Calculated properties

DFT (r2SCAN) run on cubic sodium chloride NaCl in No. 225, [110] tensile deformation with full transverse and shear relaxation (remark: past the first instability in r2SCAN) finished: true tensile stress (at 28.7% tensile strain) = 5.73 GPa, true tensile stress (at 30% tensile strain) = 5.75 GPa, true tensile stress (at 32.5% tensile strain) = 5.74 GPa, true tensile stress (at 35% tensile strain) = 5.70 GPa, true tensile stress (at 37.5% tensile strain) = 5.59 GPa
HSE06-D3(BJ)//r2SCAN+rVV10 run on BaF2 surface with (111) orientation, reaction Ba* + 2 F* + H2(g) → Ba vacancy + BaHF(g) + HF(g) at a top Ba atom (originally bonded to 7 F), A = 1.48 nm² per surface cell (remark: r2SCAN+rVV10 missed its lab check on which materials etch) finished: overall reaction energy per atom removed = 8.09 eV
LAK on r2SCAN geometries run on non-crystalline In–Ga–Zn oxide with [In]:[Ga]:[Zn] = 10:1:1, In atom (bonded to 5 O at 2.09 to 2.31 Å), no defects, quench #5 (remark: such values missed their lab check, which had only other elements; a learned potential made the glass) finished: quadrupole coupling C_Q of ¹¹⁵In = 230 MHz
LAK on r2SCAN geometries run on am-Ga2O3, O atom (bonded to 4 Ga; to 3 Ga without the defect; 3.75 Å from the defect) at an O vacancy (charge +2; the missing O was bonded to 3 Ga; nearest metals Ga at 2.2 Å, Ga at 2.5 Å, Ga at 2.5 Å, Ga at 3.0 Å and Ga at 3.6 Å) (remark: such values missed their lab check; a learned potential made the glass) finished: quadrupole coupling C_Q of ¹⁷O = 3.07 MHz
r2SCAN ΔSCF on r2SCAN+rVV10 geometries run on α-cristobalite SiO2(101) with 4.9 single silanols per nm², Co atom (in C8H17CoN2; bonded to 2 N, and to 2 O of the surface) of the adsorbed product of the step O-H* + Co(iPr-amd)2 → O-Co(iPr-amd)* + HiPr-amd (iPr-amd = N,N'-diisopropylacetamidinato), coverage 0.61 per nm² (remark: its lab check passed, but had no case like this; its calibration, in a metal, may not carry over; the product may have lower forms; less sure, as electrons probably drifted into a level that the hole pulls down; about the mean of a spin-split line; functionals disagree widely; less sure for a transition metal in a compound) finished: core-level Co 2p3/2 binding energy (from the vacuum level of the adsorbate-free surface, calibrated to one measured line) = 786.08 eV
r2SCAN on HSE06 geometries run on monoclinic HfO2 in P21/c, C on O's site next to Mg on Hf's site, charge +1, spin 1/2, on the O site with 3 Hf at a mean 2.08 Å, about C1 symmetry, nucleus: O with 1 C at 1.43 Å, 2 Hf at 2.19 to 2.21 Å and 1 Mg at 2.46 Å, 1.43 Å from the atom with the most spin finished: quadrupole coupling eQVzz/h of ¹⁷O = -7.23 MHz, net spin on the atom (in its Voronoi cell) = 0.096 electrons
HSE06 on r2SCAN geometries run on amorphous indium-zinc oxide (1:3 In:Zn), Zn atom (bonded to 4 O; 3.41 Å from the defect) at interstitial H (charge +1; as a hydroxyl; nearest metals Zn at 2.3 Å, Zn at 2.4 Å, Zn at 2.5 Å, Zn at 2.8 Å and In at 3.3 Å) (remark: such values missed their lab check; a learned potential made the glass; includes a lasting rearrangement of the glass) finished: quadrupole coupling C_Q of ⁶⁷Zn = 20.6 MHz
r2SCAN+rVV10//rev-vdW-DF2 run on the reaction Si2H6* → SiH3SiH2* + H* on Mo(321) precovered with 7.2 Cl per nm², 1.11 nm² cell (remark: the same calculation in rev-vdW-DF2 missed its lab check on clean surfaces' barriers; the layer rearranges into a higher form than its reference, and a lower one may exist; an adsorbed state may be short-lived; it may split as it lands) finished: activation barrier from the adsorbed reactant = 0.14 eV
r2SCAN + harmonic transition-state theory run on tetragonal iridium oxide IrO2 in No. 136, I diffusing interstitially, slowest axis, ∥ (001) plane (remark: not checked against measurements; the small cell strains the interstitial, raising its energy; in at least one functional the barrier is too small to resolve; most of the impurity would be trapped at vacancies, so a measured diffusivity would be lower; reaching this path from the most stable site may cost more) finished: log10 of the diffusivity in m²/s (100 °C) = -29.1, log10 of the diffusivity in m²/s (400 °C) = -19.0, log10 of the diffusivity in m²/s (800 °C) = -14.3, activation energy of diffusion (Arrhenius slope at 400 °C) = 1.67 eV, log10 of the diffusion prefactor D0 in m²/s (400 °C) = -6.5
LAK + Landauer transport run on Ni at the Σ9 (114)[1-10] symmetric tilt grain boundary in bcc W, substituting for W, 2.35 solute atoms per nm² (remark: the same calculation in r2SCAN missed its lab check on pure metals' clean boundaries; the functionals differ widely on the added resistance; may not be converged) finished: specific resistance added to the clean boundary's = 0.010 fΩ m², specific resistance = 1.56 fΩ m², mean electron reflection probability = 54.4 %, Landauer conductance per area = 0.3493 ×10¹⁵ S/m²
rev-vdW-DF2 run on the reaction Si(CH3)2(OC(CH3)(CHC(CH3)(O)))* → Si(CH3)(OC(CH3)(CHC(CH3)(O)))* + CH3* on Cu(111) (remark: not checked against measurements) finished: reaction energy (each species adsorbed separately) = 0.88 eV
r2SCAN on HSE06 geometries run on gallium nitride GaN, Ga-site Ir, charge -1, spin 3/2, about C3v symmetry, nucleus: Ga with 4 N at 1.90 to 1.96 Å, 3.19 Å from the atom with the most spin, mean of 6 alike (remark: the isotropic part lacks core polarization; in a test radical the isotropic part was over 25% off the all-electron value) finished: isotropic ⁶⁹Ga hyperfine coupling a = -1.88 MHz, axial ⁶⁹Ga hyperfine coupling b (A∥ = a + 2b) = 0.70 MHz
G0W0@ωB97X-D3(BJ)//ωB97X-D3(BJ) run on gaseous P(OH)(OiPr)2, name: hydroxydiisopropoxyphosphine (remark: not checked against measurements) finished: binding energy of occupied level 20 (counted from the highest, with levels of like energy grouped) = 20.7 eV, binding energy of occupied level 21 (counted from the highest, with levels of like energy grouped) = 22.6 eV, binding energy of occupied level 22 (counted from the highest, with levels of like energy grouped) = 24.9 eV, binding energy of occupied level 23 (counted from the highest, with levels of like energy grouped) = 31.2 eV, binding energy of occupied level 24 (counted from the highest, with levels of like energy grouped) = 32.6 eV
r2SCAN on HSE06 geometries run on monoclinic ZrO2, Y–Ge defect pair (Y_{Zr}–Ge_{Zr}), charge 0, spin 1/2, about C1 symmetry, nucleus: Ge with 6 O at 1.86 to 2.02 Å, part of the defect, 2.87 Å from the atom with the most spin (remark: a lower, rearranged state exists; the isotropic part lacks core polarization) finished: isotropic ⁷³Ge hyperfine coupling a = 5.43 MHz, axial ⁷³Ge hyperfine coupling b (A∥ = a + 2b) = 0.21 MHz
PBEsol on r2SCAN geometries run on germanium interstitial in amorphous SiOCN with 11% hydrogen, q = +2 e, Fermi level in mid-gap, arithmetic mean over the global-minimum sites of the cells (remark: not checked against measurements; the glass is a bond-switching model) finished: solution energy (against bulk Ge) = 3.41 eV, solution energy (against a free Ge atom) = -0.74 eV
DFT (r2SCAN) run on N on O's site near the interface of amorphous SiO2 on amorphous InGaZnO4, 0.8 Å into the amorphous InGaZnO4 from interface 1, at a site bonded to 1 Ga + 1 In + 1 Si (remark: one site in one model; includes a wider rearrangement of the stack; the same calculation in HSE06 missed its lab check) finished: effective correlation energy U (charge 0) = 0.68 eV
RPBE on rescaled PBEsol geometries run on cubic Rh (110) in No. 225, non-reconstructed (remark: not checked against measurements) finished: work function = 4.4 eV [measured: work function 4.8 eV ((110) face)]
hybrid DFT (HSE06) run on α-Al2O3, Al-site Cr, charge -1, spin 2, about C1 symmetry, nucleus: Al with 6 O at 1.81 to 1.99 Å, 3.2 Å from the atom with the most spin (remark: the isotropic part lacks core polarization) finished: isotropic ²⁷Al hyperfine coupling a = 2.87 MHz, axial ²⁷Al hyperfine coupling b (A∥ = a + 2b) = 0.64 MHz
LAK on r2SCAN geometries run on amorphous indium-gallium oxide (1:1 In:Ga), O atom (bonded to 1 In and 2 Ga; 3.96 Å from the defect) at an O vacancy (charge +2; the missing O was bonded to 3 In and 1 Ga; nearest metals In at 2.1 Å, Ga at 2.2 Å, In at 2.3 Å, In at 2.6 Å and Ga at 3.4 Å) (remark: such values missed their lab check; a learned potential made the glass) finished: quadrupole coupling C_Q of ¹⁷O = -2.40 MHz
optB88-vdW//rev-vdW-DF2 run on HCO adsorbed on a (10-15) ruthenium surface already carrying 1.8 acetylacetonate groups per square nanometer, 1.69 nm² cell, acac: acetylacetonate (remark: the same calculation in rev-vdW-DF2 missed its lab check on clean surfaces) finished: formation energy (against CH4(g), H2O(g) and H2(g)) = 0.60 eV
DFT (r2SCAN) run on fcc Ir(111) / ~10 Å melt-quenched Ti3SiN4 / fcc Ir(111) junction, most stable of 3 small sampled cells, bottom-to-top order, close-packed rows aligned, the two electrodes aligned (remark: this method missed its lab check; a learned potential made the glass; the film has at least partly crystallized; it has moments that may be an artifact) finished: rigid work of separation (at the weakest rigid cut) = 3.95 J/m², relaxed work of separation (at the weakest rigid cut) = 3.69 J/m², rigid work of separation (between the lower Ir and the Ti3SiN4) = 5.29 J/m², rigid work of separation (between the Ti3SiN4 and the upper Ir) = 4.51 J/m²
DFT (r2SCAN) run on non-crystalline In–Ga–Zn oxide with [In]:[Ga]:[Zn] = 1:2:1, In atom (bonded to 6 O; 3.90 Å from the defect) at an O vacancy holding one H (charge +1; as H on metal; the missing O was bonded to 1 In and 2 Ga; nearest metals Ga at 1.8 Å, In at 2.3 Å, Zn at 2.8 Å, Zn at 2.8 Å and Zn at 3.1 Å) (remark: not checked against measurements; a learned potential made the glass; without the cell's charged background, about 0.2 eV higher per unit of positive charge; with the core hole its sign may differ) finished: initial-state In 1s binding-energy shift (relative to its element's mean in the defect-free film) = 0.59 eV, initial-state In 1s binding-energy shift (relative to the same atom without the defect) = -0.10 eV
hybrid DFT (HSE06) run on gallium phosphide GaP, vacancy–Si defect pair (V_{Ga}–Si_{Ga}), charge +1, spin 3/2, about Cs symmetry, nucleus: P with 4 Ga at 2.36 to 2.37 Å, 3.79 Å from the atom with the most spin, mean of 2 alike (remark: the ground state is unsure; the isotropic part lacks core polarization) finished: principal ³¹P hyperfine value (smallest in size) = 5.40 MHz, principal ³¹P hyperfine value (middle in size) = 5.72 MHz, principal ³¹P hyperfine value (largest in size) = 25.0 MHz
PBE0-D3(BJ)//ωB97X-D3(BJ) run on gas-phase ligand-exchange reaction AlHF2 + SiH4 → AlH2F + SiH3F (remark: not checked against measurements; the saddle lies below the separated products) finished: activation enthalpy at 298 K (from separated reactants, singlet path) = 42.8 kJ/mol